tetragonal Sc2Co (space group I4/mcm) | BLYP | formation energy from the elements: -0.34 eV/atom; vs expt.: formation enthalpy = -80.09 kJ/mol (powder, direct synthesis calorimetry)
full-Heusler Ru2MnGe | PBE (remark: in its own antiferromagnetic order) | net magnetization: 0.00 μB/atom
orthorhombic SrBi2Nb2O9 (space group Cmc2_1) | PBE (remark: the highest of several in any direction) | ωLO(Γ): 843 cm⁻¹
alpha-WC | PBE0 | stiffness matrix element C33: 1078 GPa | stiffness matrix element C44: 348 GPa | stiffness matrix element C66: 270 GPa; vs expt.: C33 = 972 GPa (single crystal), C44 = 328 GPa (single crystal, ultrasonic pulse-echo)
α-Cd3P2 | rev-vdW-DF2 | formation energy from the elements: -0.04 eV/atom; vs expt.: formation enthalpy = -100.9 kJ/mol, or -0.20909 eV/atom (298 K)
bunsenite (NiO) | r2SCANh | B0: 222 GPa; vs expt.: bulk modulus = 189 GPa
orthorhombic LiCuVO4 (space group Imma) | BLYP (remark: it relaxed far from the starting structure) | low-frequency dielectric constant: 10.5; vs expt.: static permittivity = 7.4 (single crystal, along a, 2 K, linear background of quasi-static polarisation loops)
orthorhombic MgFe2O4 (space group Imma) | PBE+D3 (remark: D3 may have made this false; the same as without the splitting, since it is a metal in PBE+D3) | highest vibrational frequency at Γ including longitudinal-transverse optical splitting: 623 cm⁻¹
bcc Nb | BLYP (remark: from a calculation that gave no moduli) | stiffness matrix element C11: 220 GPa | stiffness matrix element C12: 127 GPa | stiffness matrix element C13: 127 GPa | stiffness matrix element C33: 220 GPa | stiffness matrix element C44: -0.1 GPa | stiffness matrix element C66: -0.1 GPa; vs expt.: C11 = 246 GPa (single crystal, 300 K), C12 = 135 GPa (bcc), C44 = 28.4 GPa (bcc)
triclinic CuWO4 (space group P-1) | HSE06+D3 | formation energy from the elements: -1.60 eV/atom; vs expt.: formation enthalpy = -1105 kJ/mol, or -1.9088 eV/atom (298 K)
marcasite-type RuAs2 (space group Pnnm) | PBE0 | a-axis lattice constant: 5.408 Å | unit cell dimension b: 6.179 Å | lattice parameter c: 2.966 Å; vs expt.: a = 5.428, b = 6.183, c = 2.969 Å (diffraction, on the paper's own axes)
monoclinic SrHI3O9 (space group P2_1/c) | r2SCAN+rVV10, corrected for spin-orbit coupling | calculated smallest direct gap: 3.55 eV
NbFeSb half-Heusler | vdW-DF-cx | volume per atom: 17.1 A^3/atom
KAsSe2 (space group Cc) | HSE06+D3 | formation energy from the elements: -0.68 eV/atom
cubic NH4Cl (space group P-43m) | HSE06+D3 | calculated smallest direct gap: 6.61 eV
helvine (Be3Mn4Si3O12S) | PBE0 | calculated smallest direct gap: 5.51 eV
LiMnPO4 (space group Pnma) | HSE06+D3 (remark: D3 may have made this false) | high-frequency relative permittivity: 2.82
cubic Fe3Al2Si3O12 (space group Ia-3d) | HSE06+D3 (remark: D3 may have made this false) | volume per atom: 9.3 A^3/atom; vs expt.: volume = 9.57 Å³/atom (293 K, diffraction)
rhombohedral CrF3 (space group R-3c) | optB88-vdW (remark: in its own antiferromagnetic order) | net magnetization: 0.00 μB/atom
szomolnokite (FeSO4·H2O) (space group C2/c) | B3LYP | B0: 46 GPa; vs expt.: bulk modulus = 45 GPa (high-pressure diffraction)
α-CdSO4 (space group Pmn21) | revPBE+D3 | volume per atom: 12.5 A^3/atom; vs expt.: volume = 12.12 Å³/atom (diffraction)
CsCl-type ZrRu | vdW-DF2 | volume per atom: 18.6 A^3/atom; vs expt.: volume = 17.21 Å³/atom (diffraction)
orthorhombic LaPt (space group Cmcm) | LAK | formation energy from the elements: -1.29 eV/atom; vs expt.: formation enthalpy = -199 kJ/mol (298 K, high temperature calorimetry)
3R-ZrCl2 | r2SCAN+D4 | a-axis lattice constant: 3.397 Å | lattice parameter c: 19.695 Å; vs expt.: a = 3.382, c = 19.378 Å (3-layer polytype, single crystal, single-crystal X-ray diffraction)
trigonal RbFeMo2O8 (space group P-3m1) | rVV10 (remark: without LO-TO splitting) | highest-frequency Γ mode without LO–TO splitting: 914 cm⁻¹
calcite-type CdCO3 | RPBE | stiffness matrix element C33: 85.0 GPa | stiffness matrix element C44: 23.5 GPa | stiffness matrix element C66: 34.4 GPa
monoclinic LaPO4 (space group P2_1/c) | r2SCAN | low-frequency dielectric constant: 12.2; vs expt.: static permittivity = 10.4 (polycrystal, microwave resonance)
matlockite-type SrClF (space group P4/nmm) | vdW-DF2 | a-axis lattice constant: 4.209 Å | lattice parameter c: 7.117 Å; vs expt.: a = 4.126 Å (PbFCl type)
zinc-blende GaAs (space group F-43m) | RPBE | longitudinal sound speed: 4.67 km/s | transverse sound velocity: 2.82 km/s | T_Debye: 318 K; vs expt.: longitudinal speed of sound = 5.2 km/s (cubic), transverse speed of sound = 3.35 km/s (single crystal, 300 K, piezoelectrically active shear mode), Debye temperature = 344 K (0 K)
LaPdBi (space group F-43m) | r2SCAN0 | calculated band gap Eg: 1.10 eV; vs expt.: band gap = 0.05 eV (polycrystal, thermal activation of resistivity above room temperature)
tetragonal HgF (space group I4/mmm) | optB86b-vdW | volume per atom: 18.8 A^3/atom; vs expt.: volume = 18.25 Å³/atom (diffraction)
fluorite-type CoSi2 (space group Fm-3m) | PBE+D3 | formation energy from the elements: -0.57 eV/atom; vs expt.: formation enthalpy = -24.6 kcal/mol (298 K)